Simulation summary

- CoCu (R-3m), at 10 GPa: r2SCAN-L V/N 10.8 Å³ per atom
- Fe3Pt2PdNi6 (Pmm2): EAM (force field) V/N 11.9 Å³ per atom
- Cd4PbSe2Te3 (I-4m2): MS0 V/N 34.5 Å³ per atom
- In2Au2Sb (P3m1), P = 3 GPa: BEEF-vdW V/N 25.0 Å³ per atom
- Au2Ni (Cmmm), ordered variant in Amm2: SCAN V/N 14.8 Å³ per atom
- Al6Pt5 (Immm): r2SCAN V/N 15.1 Å³ per atom
- Cd2Si2PAs3 (P1), P1-ordered, unlike-pair fraction 58%: PET-OMat-S (machine-learned potential) V/N 24.4 Å³ per atom
- PbPt5Ge (P4/mmm): r2SCAN-L V/N 17.3 Å³ per atom
- AuV2 (C2/m), under biaxial strain of +1% in the (100) plane: SevenNet-0 (machine-learned potential) V/N 15.0 Å³ per atom
- Pt3Ni2CuAl6 (Cmmm), -1.5% biaxial strain in the (001) plane: r2SCAN V/N 13.3 Å³ per atom
- C6H4F4Br2As2 (P-1): r2SCAN+D3(BJ)-ATM V/N 16.2 Å³ per atom
- Cu2K2STe (Amm2): SCAN V/N 30.9 Å³ per atom
- OsRu3Te4Se4 (C2/m), under uniaxial strain of +0.75% in the [100] direction: r2SCAN V/N 21.1 Å³ per atom
- Si2SSe3 (C2/m), C2/m-ordered, unlike-pair fraction 50%: r2SCAN+D3(BJ) V/N 27.2 Å³ per atom
- CuAu7 (Fmmm): LDA V/N 16.2 Å³ per atom
- C4H6As10 (P21/c), P = 2 GPa: rVV10 V/N 16.2 Å³ per atom
- WNb6TaC4 (P3m1), under biaxial strain of -0.5% in the (0001) plane: HSE06 V/N 13.6 Å³ per atom
- Mo4V5CrCo2 (C2/m): PET-OMat-S (machine-learned potential) V/N 13.6 Å³ per atom
- Bi4Se7S (Cm), under uniaxial strain of -2.4% in the [010] direction: GFN1-xTB (tight binding) V/N 23.0 Å³ per atom
- Zr5Mn3 (P4/mmm): PBEsol V/N 17.1 Å³ per atom
- Zn2Cd2SeTe3 (Amm2): PBEsol V/N 29.5 Å³ per atom
- BaRuO3 (P63mc): PET-MAD-S 1.6 (machine-learned potential) V/N 14.7 Å³ per atom; vs experiment: BaRuO3 (R-3m): volume 13.78 Å³/atom (diffraction)
- C14H4Te12 (P-1): r2SCAN+D3(BJ) V/N 20.9 Å³ per atom
- Ti3Ta5 (Im-3m): HSE06 V/N 17.6 Å³ per atom
- Pt3NiCaS5O3 (Cm): r2SCAN (remark: not the ground state) V/N 18.8 Å³ per atom
- Ti5C4N (Immm), under biaxial strain of +0.75% in the (010) plane: GFN1-xTB (tight binding) V/N 9.8 Å³ per atom
- Mo2WTaS8 (P3m1): r2SCAN+D3(BJ) V/N 18.3 Å³ per atom
- In2AlGaS4 (C2), C2 order with 33% unlike pairs: PBEsol V/N 23.1 Å³ per atom
- Ag2AuPt (R-3m), under uniaxial strain of -2.4% in the [0001] direction: PBEsol V/N 16.0 Å³ per atom
- Bi2HgSn2 (I4/mmm): optB86b-vdW V/N 34.6 Å³ per atom
- In4CuCo2 (C2/m): r2SCAN V/N 18.2 Å³ per atom
- TaAgO3 (C2/m), P = 6 GPa: r2SCAN V/N 12.6 Å³ per atom; vs experiment: TaAgO3 (R3c) at ambient pressure: volume 12.10 Å³/atom (diffraction)